* Ge2BiGaTe5 [P3m1, #156], -3% biaxial strain in the (0001) plane: rev-vdW-DF2 lattice constant a 4.092 angstrom, unit-cell parameter c 17.45 angstrom, ρ 6.970 g/cm³, average nearest-neighbour interatomic distance 2.911 angstrom, minimum first-shell distance around Ga 2.746 angstrom, longest center-to-vertex distance in the Ga coordination polyhedron 3.057 angstrom
* VAg3 [Pm-3m, #221]: GGA-PBE lattice constant a 4.130 angstrom, ρ 8.828 g/cm³, average nearest-neighbour interatomic distance 2.920 angstrom
* wurtzite ZnO, -0.75% uniaxial strain along [11-20]: GGA-PBEsol lattice constant a 3.232 angstrom, unit-cell parameter c 5.225 angstrom, ρ 5.748 g/cm³, average nearest-neighbour interatomic distance 1.967 angstrom, minimum first-shell distance around O 1.967 angstrom, longest center-to-vertex distance in the O coordination polyhedron 1.974 angstrom; vs expt.: unstrained ZnO (wurtzite, P63mc): a = 3.25, c = 5.213 Å (298 K); unstrained ZnO (zincite, P63mc): density 5.7 g/cm³
* Ho7Ni4In13 [P4/m, #83]: GGA-PBE lattice constant a 11.20 angstrom, unit-cell parameter c 4.438 angstrom
* ScMn6Ge6 [P6/mmm, #191], +2% uniaxial strain along [1-100]: GGA-PBE lattice constant a 5.195 angstrom, unit-cell parameter c 8.072 angstrom, ρ 7.219 g/cm³, average nearest-neighbour interatomic distance 2.538 angstrom, minimum first-shell distance around Ge 2.501 angstrom, longest center-to-vertex distance in the Ge coordination polyhedron 2.734 angstrom; vs expt.: unstrained ScMn6Ge6 (HfFe6Ge6 type, P6/mmm): a = 5.176, c = 8.099 Å
* Zn2SSe [P3m1, #156]: GGA-PBE lattice constant a 3.945 angstrom, unit-cell parameter c 19.38 angstrom, ρ 4.611 g/cm³, average nearest-neighbour interatomic distance 2.392 angstrom, minimum first-shell distance around Zn 2.352 angstrom, longest center-to-vertex distance in the Zn coordination polyhedron 2.483 angstrom
* GaAl2BN4 [Pmm2, #25], at 2 GPa: rev-vdW-DF2 lattice constant a 2.976 angstrom, unit-cell parameter b 6.448 angstrom, unit-cell parameter c 5.280 angstrom, ρ 3.122 g/cm³, average nearest-neighbour interatomic distance 1.672 angstrom, minimum first-shell distance around B 1.473 angstrom
* SrCoCO2 [P4/mmm, #123]: GGA-PBE lattice constant a 4.098 angstrom, unit-cell parameter c 3.545 angstrom, ρ 5.315 g/cm³, average nearest-neighbour interatomic distance 2.071 angstrom
* Hf3NbS8 [P2/m], -1.5% uniaxial strain along [010]: r2SCAN+D3(BJ) lattice constant a 6.187 angstrom, unit-cell parameter b 3.496 angstrom, unit-cell parameter c 11.75 angstrom, ρ 5.781 g/cm³, average nearest-neighbour interatomic distance 2.505 angstrom, minimum first-shell distance around Hf 2.511 angstrom
* HgInGaTe4 [I-4, #82], +1.5% biaxial strain in the (001) plane: GGA-PBE lattice constant a 6.511 angstrom, unit-cell parameter c 12.01 angstrom, ρ 5.842 g/cm³, average nearest-neighbour interatomic distance 2.732 angstrom, minimum first-shell distance around Ga 2.675 angstrom, longest center-to-vertex distance in the Ga coordination polyhedron 2.675 angstrom
* Pd4SiGe3 [P21/m]: r²SCAN lattice constant a 5.738 angstrom, unit-cell parameter b 3.520 angstrom, unit-cell parameter c 12.52 angstrom, ρ 8.824 g/cm³, average nearest-neighbour interatomic distance 2.480 angstrom, cell angle beta (conventional cell) 90.11 deg
* Y2Al3BN6 [Cm, #8], at 3 GPa: GGA-PBE lattice constant a 12.16 angstrom, unit-cell parameter b 3.146 angstrom, unit-cell parameter c 7.618 angstrom, ρ 4.035 g/cm³, average nearest-neighbour interatomic distance 1.832 angstrom, minimum first-shell distance around Al 1.841 angstrom
* B5NP4 [Cm, #8], -1% uniaxial strain along [010]: GGA-PBEsol lattice constant a 10.21 angstrom, unit-cell parameter b 3.055 angstrom, unit-cell parameter c 7.551 angstrom, ρ 3.110 g/cm³, average nearest-neighbour interatomic distance 1.805 angstrom, minimum first-shell distance around P 1.906 angstrom
* WMoP2I2 [P-6m2, #187]: rev-vdW-DF2 lattice constant a 3.375 angstrom, unit-cell parameter c 12.36 angstrom, ρ 8.107 g/cm³, average nearest-neighbour interatomic distance 2.626 angstrom
* SnSi5C6 [Pm, #6]: GGA-PBE lattice constant a 5.514 angstrom, unit-cell parameter b 3.176 angstrom, unit-cell parameter c 7.797 angstrom, ρ 4.028 g/cm³, average nearest-neighbour interatomic distance 1.907 angstrom, cell angle beta (conventional cell) 90.00 deg
* Ni3GeSi2 [Pmm2, #25]: GGA-PBE lattice constant a 3.173 angstrom, unit-cell parameter b 3.259 angstrom, unit-cell parameter c 14.27 angstrom, ρ 6.861 g/cm³, average nearest-neighbour interatomic distance 2.347 angstrom, minimum first-shell distance around Ni 2.309 angstrom
* ScVAs2Br2 [Pm, #6], +1% uniaxial strain along [010]: PBE+D3(BJ) lattice constant a 6.085 angstrom, unit-cell parameter b 3.586 angstrom, unit-cell parameter c 6.299 angstrom, ρ 4.900 g/cm³, average nearest-neighbour interatomic distance 2.507 angstrom, minimum first-shell distance around Sc 2.670 angstrom
* EuOs4Bi12 [Im-3]: PBE+U lattice constant a 9.844 angstrom
* Na2Bi2S3Te [Cm, #8], +0.8% uniaxial strain along [100]: GGA-PBE lattice constant a 14.39 angstrom, unit-cell parameter b 4.167 angstrom, unit-cell parameter c 7.247 angstrom, ρ 5.328 g/cm³, average nearest-neighbour interatomic distance 2.870 angstrom, minimum first-shell distance around S 2.803 angstrom
* alpha-GeTe [R3m, #160]: GGA-PBEsol lattice constant a 4.163 angstrom, unit-cell parameter c 10.48 angstrom, ρ 6.339 g/cm³, average nearest-neighbour interatomic distance 2.829 angstrom; vs expt.: a = 4.162, c = 10.672 Å (polycrystal, 295 K, XRD), density 6.2 g/cm³ (rhombohedral, low-temperature, experimental density)
* Sn4AsF4Cl [Cm, #8], +3% biaxial strain in the (010) plane: rev-vdW-DF2 lattice constant a 9.812 angstrom, unit-cell parameter b 7.581 angstrom, unit-cell parameter c 5.978 angstrom, ρ 4.954 g/cm³, average nearest-neighbour interatomic distance 2.334 angstrom, minimum first-shell distance around Sn 2.130 angstrom
* MnCo7 [P4/mmm, #123]: GGA-PBEsol lattice constant a 3.466 angstrom, unit-cell parameter c 6.931 angstrom, ρ 9.321 g/cm³, average nearest-neighbour interatomic distance 2.450 angstrom
* KCdSb [P4/nmm], +1% biaxial strain in the (001) plane: GGA-PBEsol lattice constant a 4.836 angstrom, unit-cell parameter c 8.095 angstrom, ρ 4.795 g/cm³, average nearest-neighbour interatomic distance 3.162 angstrom, minimum first-shell distance around Sb 2.957 angstrom, longest center-to-vertex distance in the Sb coordination polyhedron 2.957 angstrom; vs expt.: unstrained KCdSb (tetragonal, P4/nmm): a = 4.778, c = 8.277 Å (powder XRD)
* Zr4GeSb7 [Pm]: r²SCAN lattice constant a 7.333 angstrom, unit-cell parameter b 3.986 angstrom, unit-cell parameter c 9.662 angstrom, ρ 7.585 g/cm³, average nearest-neighbour interatomic distance 2.944 angstrom, cell angle beta (conventional cell) 90.43 deg
* PbZnTe2 [P-6m2, #187], at 1 GPa: PBE+D3(BJ) lattice constant a 4.271 angstrom, unit-cell parameter c 17.36 angstrom, ρ 6.389 g/cm³, average nearest-neighbour interatomic distance 2.774 angstrom, minimum first-shell distance around Te 2.554 angstrom, longest center-to-vertex distance in the Te coordination polyhedron 2.993 angstrom
* chalcopyrite MgSiN2 [I-42d]: GGA-PBE lattice constant a 4.623 angstrom, unit-cell parameter c 8.078 angstrom, ρ 3.093 g/cm³, average nearest-neighbour interatomic distance 1.849 angstrom; vs expt.: MgSiN2 (Pna21): density 3.12 g/cm³ (X-ray density, X-ray powder diffraction)
* Pb4C3Ge [Amm2, #38]: GGA-PBEsol lattice constant a 3.838 angstrom, unit-cell parameter b 7.954 angstrom, unit-cell parameter c 11.30 angstrom, ρ 9.027 g/cm³, average nearest-neighbour interatomic distance 2.354 angstrom, minimum first-shell distance around Ge 2.597 angstrom
* Ge3SeTe2 [C2/m, #12]: r²SCAN lattice constant a 7.173 angstrom, unit-cell parameter b 12.43 angstrom, unit-cell parameter c 7.162 angstrom, ρ 6.091 g/cm³, average nearest-neighbour interatomic distance 2.884 angstrom, cell angle beta (conventional cell) 109.5 deg
* sinoite (Si2N2O), -0.5% biaxial strain in the (001) plane: GGA-PBE lattice constant a 8.921 angstrom, unit-cell parameter b 5.522 angstrom, unit-cell parameter c 4.904 angstrom, ρ 2.755 g/cm³, average nearest-neighbour interatomic distance 1.675 angstrom, minimum first-shell distance around Si 1.637 angstrom; vs expt.: Si2N2O (Cmc21): a = 8.891, b = 5.478, c = 4.83 Å (diffraction, on the paper's own axes); unstrained Si2N2O (sinoite, Cmc21): density 2.84 g/cm³ (calculated from X-ray cell)
* Mg4GeSiO8 [P3m1, #156]: GGA-PBEsol lattice constant a 5.968 angstrom, unit-cell parameter c 4.871 angstrom, ρ 3.602 g/cm³, average nearest-neighbour interatomic distance 1.808 angstrom, minimum first-shell distance around Mg 2.019 angstrom, longest center-to-vertex distance in the Mg coordination polyhedron 2.241 angstrom
* PtNi3GeSi3 [Pm, #6]: GGA-PBEsol lattice constant a 5.232 angstrom, unit-cell parameter b 3.449 angstrom, unit-cell parameter c 5.737 angstrom, ρ 8.470 g/cm³, average nearest-neighbour interatomic distance 2.319 angstrom, cell angle beta (conventional cell) 90.17 deg
* TaNbO4 [Cmmm], at 3 GPa: GGA-PBEsol lattice constant a 6.948 angstrom, unit-cell parameter b 6.953 angstrom, unit-cell parameter c 2.863 angstrom, ρ 8.114 g/cm³, average nearest-neighbour interatomic distance 2.002 angstrom, minimum first-shell distance around O 1.992 angstrom